Cu3N (Pm-3m) (+0.8% biaxial strain in the (110) plane) was studied in MS2, where its average volume per atom equals 14 Å³/atom. Experimentally, unstrained Cu3N (Pm-3m) has a volume of 13.87 Å³/atom (diffraction). Within TPSS, ScBr2I (P63/mmc) (remark: doubtful: it includes the strain energy of another functional's geometry) is found to have a formation energy per atom of -1.2 eV per atom. Ba2CuO2F (R-3m) was studied in DFT-r2SCAN (remark: doubtful), where its hole eff. mass (directional harmonic avg.) equals 5.791 mₑ. Within DFT-PBEsol, Mn2CoGe (F-43m) (ε_biax = -3% in the (001) plane) (remark: doubtful: the cell isn't fully relaxed) is found to have a net magnetization of 0.7 μB/atom. When unstrained Mn2CoGe (F-43m) is measured, the saturation moment per atom is 0.7475 μB (polycrystal, 5 K, SQUID). D0c Pt3Al was studied in DFT (LDA), where its average volume per atom equals 14 Å³/atom. Within DFT-PBEsol, RbK2F3 (Immm) is found to have a bulk elastic modulus of 25 GPa. Cs2SrMg2S4 (C2/m) (ε_biax = +0.8% in the (001) plane) was studied in DFT-HSE06, where its longest S bond length in the first coordination shell equals 2.517 angstrom and its relative change in the (001) interplanar spacing equals -0.425 %. Hf3FeRh2 (P4/mmm) was studied in DFT-PBEsol (remark: without LO-TO splitting), where its maximum zone-center phonon frequency (no LO-TO splitting) equals 206 1/cm. Within DFT-r2SCAN, CoRhSi4 (I422) is found to have an average volume per atom of 13 Å³/atom. Cu2Ag5 (C2/m) (same cell size and shape as Pt2Ag5) was studied in DFT-HSE06, where its density of states N(E) averaged over approximately E_F ± 0.2 eV equals 0.228 states/eV per atom. Ag2TiS3 (Cmc21) was studied in DFT-PBEsol, where its theoretical E_g^dir equals 0.609 eV. Ba2LuAsO6 (Fm-3m) was studied in DFT-HSE06, where its theoretical bandgap equals 5.0 eV. In4PSb3 (R3m) was studied in DFT-r2SCAN, where its calculated density equals 5.420 g/cm^3, its mean NN distance equals 2.729 angstrom, its cell length a equals 4.523 angstrom, its c-axis lattice parameter equals 44.38 angstrom and its mean bond length between the In site and its 4 nearest neighbours equals 2.773 angstrom. ScPt2Zn3 (Cmmm) was studied in DFT-PBEsol, where its density of states N(E) averaged over approximately E_F ± 0.4 eV equals 0.503 states/eV per atom. InHBr (C2/m) was studied in DFT-HSE06, where its theoretical E_g^dir equals 2.649 eV. Au2Cu3 (I4/mmm) (under 3 GPa pressure) was studied in r2SCAN-L, where its theoretical bandgap equals 0.0 eV. Ti2Pt2SnSi (R3m) was studied in GW (G₀W₀@r2SCAN), where its theoretical E_g^dir equals 1.670 eV. Within DFT-PBEsol, Cs3NbO2S2 (Imm2) is found to have an average volume per atom of 35 Å³/atom. Within PET-MAD-S 1.6 (machine-learned potential), Hg3ZnS4 (I-42m) (remark: without LO-TO splitting) is found to have a maximum zone-center phonon frequency (no LO-TO splitting) of 291 1/cm. Within MACE-MPA-0+D3(BJ) (machine-learned potential), LuH2I (R-3m) is found to have an average volume per atom of 16 Å³/atom. Within HSE06+D3(BJ), Al2Se5 (C2/m) (-3% uniaxial strain parallel to [010]) is found to have an average volume per atom of 23 Å³/atom. Rh2CuAl9 (P-3m1) was studied in r2SCAN-L, where its average volume per atom equals 14 Å³/atom. Within DFT-PBEsol, Ti2VW (Fm-3m) is found to have a density of states N(E) averaged over approximately E_F ± 0.2 eV of 1.729 states/eV per atom, a mean Fermi velocity ⟨v_F⟩ of 3.236 10⁵ m/s, a spin polarization around the Fermi energy of -13.35 %, a Hill shear modulus of 35.18 GPa, a VRH Young's modulus of 98.10 GPa and an elastic stiffness constant C11 of 199.7 GPa. Within PET-OMat-S (machine-learned potential), NaInS2 (P-3m1) is found to have a bulk elastic modulus of 44 GPa.